First-principles data

Calculations on hcp Pt in P63/mmc with MACE-MPA-0 (machine-learned potential) yield a V/N of 15.9 Å³ per atom. As measured, Pt (Fm-3m) has a volume of 15.08 Å³/atom (diffraction).
With DFT (PBEsol), we obtain for MnSnNP in P3m1 (+1% uniaxial strain along [1-100]) a V/N of 16.1 Å³ per atom.
Calculations on Co2RhNiP2 in P-62m (at 5 GPa) with DFT (PBE) yield a V/N of 11.4 Å³ per atom.
With WC, we obtain for MnZn in Pm-3m a V/N of 12.7 Å³ per atom. Experimentally, it has a volume of 14.47 Å³/atom (diffraction).
With DFT-LDA, we obtain for tetragonal WO3 in P4/nmm a V/N of 13.6 Å³ per atom. When WO3 (P4/nmm) is measured, the volume is 13.83 Å³/atom (diffraction).
With DFT (PBE), we obtain for KSn2Cl5 in I4/mcm (at 2 GPa) a V/N of 26.2 Å³ per atom.
With PBE+D3(BJ), we obtain for TaMo3S8 in Imm2 (-0.5% uniaxial strain along [010]) a V/N of 17.5 Å³ per atom.
Calculations on NaAgIn2S4 in C2/m (at 1 GPa) with PET-OMat-S (machine-learned potential) yield a V/N of 20.9 Å³ per atom.
Calculations on LuIn3 in Pm-3m with DFT-LDA yield a V/N of 22.3 Å³ per atom. In the lab, it shows a volume of 23.59 Å³/atom (diffraction).
With DFT (PBE), we obtain for MgCdZn2O4 in Amm2 a V/N of 14.0 Å³ per atom.
With PET-OMAD-S+D3(BJ) (machine-learned potential), we obtain for rock salt NaBr a V/N of 24.5 Å³ per atom. Measurements on it find a volume of 26.64 Å³/atom (diffraction).
Calculations on CdZnTe2 in P-4m2 (-0.8% uniaxial strain along [001]) with PET-MAD-S 1.6 (machine-learned potential) yield a V/N of 31.6 Å³ per atom.
With SevenNet-0 (machine-learned potential), we obtain for Zn2HfSnO6 in R3 (+1.2% biaxial strain in the (11-20) plane) a V/N of 12.0 Å³ per atom.
With PET-OMAD-S (machine-learned potential), we obtain for HfSi2O6 in C222 a V/N of 16.9 Å³ per atom.
Calculations on SiGe in R3 with PET-OMat-S (machine-learned potential) yield a V/N of 21.9 Å³ per atom.
Calculations on rock salt LaN with WC yield a V/N of 18.1 Å³ per atom. Experiment gives it a volume of 18.62 Å³/atom (diffraction).
With DFT (PBE), we obtain for Ge3Sn in Cm a V/N of 26.9 Å³ per atom.
Calculations on TiPtNi2Si4 in Pm (at 5 GPa) with DFT-LDA yield a V/N of 12.9 Å³ per atom.
Calculations on fcc La in Fm-3m with r2SCAN+D3(BJ) yield a V/N of 35.4 Å³ per atom. Measurements on it find a volume of 37.13 Å³/atom (diffraction).
Calculations on Mg4CBr4 in I4/mmm with SevenNet-l3i5 (machine-learned potential) yield a V/N of 20.4 Å³ per atom.
With r2SCAN meta-GGA, we obtain for C40 NbSi2 in P6422 a V/N of 14.5 Å³ per atom. As measured, it has a volume of 14.60 Å³/atom (diffraction).
Calculations on InGa2N3 in Cm with PET-MAD-S 1.6 (machine-learned potential) yield a V/N of 12.7 Å³ per atom.
Calculations on AlWMo2 in P2/m (-0.8% biaxial strain in the (100) plane) with r2SCAN meta-GGA yield a V/N of 15.4 Å³ per atom.
Calculations on Ti3VGe4Si4 in Imm2 with MACE-MPA-0 (machine-learned potential) yield a V/N of 14.8 Å³ per atom.